- Zr<sub>2</sub>HfN<sub>3</sub> in R-3m: r2SCAN meta-GGA volume per atom 11.9 A^3/atom
- HgNaCl in P4/nmm: r²SCAN+rVV10, from the optical spectrum plasma frequency ω<sub>p</sub> of the free electrons 4.26 eV
- TiMo in P4/nmm: r2SCAN meta-GGA total magnetic moment per atom 0.37 μB/atom
- AgCrSe<sub>2</sub> (silver chromium diselenide) in R3m: r²SCAN+rVV10 volume per atom 20.8 A^3/atom [measured: volume 20.66 Å³/atom (4 K, diffraction)]
- AlAgCs<sub>2</sub>F<sub>6</sub> in R-3m: r²SCAN+rVV10 density 5.05 g/cc, decomposition energy (negative if stable) 7 meV atom⁻¹, cohesion energy 4.48 eV atom⁻¹
- YBaIO<sub>6</sub> in P312: r2SCAN meta-GGA ion-clamped dielectric constant (r²SCAN) 3.14
- AgCs<sub>2</sub>PBr<sub>6</sub> in Fm-3m: r²SCAN+rVV10 volume per atom 30.9 A^3/atom
- Mn2SmBaO6 in #123: r2SCAN meta-GGA formation energy from the elements -2.79 eV atom⁻¹
- ZnInGaO<sub>4</sub> (indium gallium zinc oxide) in R3m, temperature: 300: Boltzmann equation in PET-MAD, on a structure that the potential relaxed and DFT didn't mean lattice thermal conductivity κ<sub>L</sub> at 300 K (BTE, machine learning potential) 21.64 W m-1 K-1, phonon thermal conductivity in the direction of highest conductivity at 300 K from Boltzmann transport calculations with an ML potential 23.60 W m-1 K-1, smallest principal value of the MLIP-based BTE lattice thermal conductivity tensor at 300 K 17.73 W m-1 K-1, max/min LTC anisotropy at 300 K (MLIP-BTE) 1.33, isotopically pure mean κ<sub>L</sub> at 300 K (MLIP, BTE) 22.13 W m-1 K-1, average phonon linewidth as a percentage of frequency at 300 K from a BTE calculation with a machine learning potential (MLP) 1.4 %
- HgCsSiTe<sub>3</sub> in C2/m: r²SCAN+rVV10 total magnetic moment per atom 0.00 μB/atom
- BaZrO<sub>3</sub> (barium zirconate) in I4/mcm: r2SCAN meta-GGA density 6.18 g/cc, cohesion energy 6.85 eV atom⁻¹ [measured: BaZrO3 (cubic, Pm-3m): density 6.26 g/cm³ (theoretical density)]
- NaNH<sub>2</sub> (sodium amide) in Pmmn: r²SCAN+D3 formation energy from the elements -0.45 eV atom⁻¹ [measured: NaNH2 (Fddd): formation enthalpy -28.4 kcal/mol (298 K)]
- Ga<sub>2</sub>Zr<sub>2</sub>Sc in P4/mbm: DFT (PBEsol) density 6.27 g/cc, density of states at the Fermi level 1.07 per eV per atom
- ScRbS<sub>2</sub> in R-3m: r2SCAN meta-GGA volume per atom 24.4 A^3/atom [measured: volume 23.98 Å³/atom (293 K, diffraction)]
- Rh<sub>2</sub>Ru<sub>4</sub>Ta<sub>3</sub>B<sub>6</sub> in P1: r2SCAN meta-GGA density 12.01 g/cc, decomposition energy (negative if stable) 8 meV atom⁻¹, cohesion energy 7.05 eV atom⁻¹, density of states at the Fermi level 0.46 per eV per atom
- Cd<sub>4</sub>KAs<sub>3</sub> in R-3m: HSE06 hybrid DFT calculated smallest direct band-gap energy E<sub>g</sub>,dir 0.08 eV
- BiNaRb<sub>2</sub>F<sub>6</sub> in P2<sub>1</sub>/c: r2SCAN meta-GGA static dielectric constant ε<sub>0</sub> 9.0
- AgPd<sub>2</sub>H in P-3m1: DFT (PBEsol) density 11.16 g/cc, density of states at the Fermi level 0.28 per eV per atom
- BeLi<sub>3</sub>AsS in P4/nmm: r2SCAN meta-GGA high-frequency relative permittivity 5.86, frequency of the lowest Γ-point optical mode 65 1/cm, maximum phonon frequency ω<sub>max</sub> at Γ (with NAC) 569 1/cm, wavenumber of the lowest infrared-active vibration 65 1/cm, zero-frequency birefringence 2.16
- Au<sub>2</sub>Ti in I4/mmm: r2SCAN meta-GGA total magnetic moment per atom 0.00 μB/atom
- CdK<sub>2</sub>Cl<sub>2</sub>F<sub>2</sub> in I4/mmm: r2SCAN meta-GGA volume per atom 22.1 A^3/atom
- Ca<sub>3</sub>LiF<sub>6</sub> in R-3m: rev-vdW-DF2 calculated band gap E<sub>g</sub> 0.00 eV
- rocksalt yttrium nitride: r²SCAN+rVV10 calculated band gap E<sub>g</sub> 0.54 eV [measured: band gap 1.5 eV]
- ZnCuLa in P-6m2: a learned potential, harmonic, on a structure that the potential relaxed and DFT didn't MLIP-predicted lowest ω<sub>opt</sub>(Γ) (< 0 if imaginary) 120 1/cm, ω<sub>max</sub>(Γ) (MLIP, no LO-TO splitting) 171 1/cm, phonon ω<sub>min</sub> over cell-doubling q (ML potential, < 0 if imaginary) -29 1/cm, frequency of the most unstable phonon mode with a machine-learned interatomic potential (negative, or 0 if all modes are stable) -29 1/cm, highest phonon frequency from a machine-learned interatomic potential 187 1/cm